Computed values

LaCuSb in P63/mmc
functional: DFT-LDA
volume: 23.3 Å³ per atom

Cu2Ga2S5 in P-3m1, trigonal
functional: rVV10
volume: 19.2 Å³ per atom

Rb3Na3As2 in R-3m
functional: SevenNet-l3i5 (machine-learned potential)
elastic constant C44: 6.41 GPa
highest zone-centre vibration of the computed cell: 251.6 cm⁻¹
Poisson's ratio (Hill average): 0.326
longitudinal speed of sound in a polycrystal: 2.742 km/s
transverse speed of sound in a polycrystal: 1.394 km/s
elastic Debye temperature: 137.4 K

Cu5InTe in P4/mmm, tetragonal
functional: MACE-MPA-0 (machine-learned potential)
volume: 16.3 Å³ per atom

rock-salt SnSe in Fm-3m, cubic, +1.2% uniaxial strain parallel to [110]
functional: HSE12s
volume: 27.1 Å³ per atom
experiment: unstrained SnSe (Fm-3m): volume 27.27 Å³/atom (diffraction)

GaAl2BAs4 in R3m, rhombohedral
functional: DFT (PBEsol)
remark: without LO-TO splitting
highest zone-center phonon frequency: 629 cm⁻¹

Li2HfCl6 in P-31m, trigonal
functional: DFT-LDA
remark: without LO-TO splitting
highest zone-center phonon frequency: 360 cm⁻¹

AgBiOTe in Cmme, at 1.5 GPa
functional: DFT (PBEsol)
volume: 20.9 Å³ per atom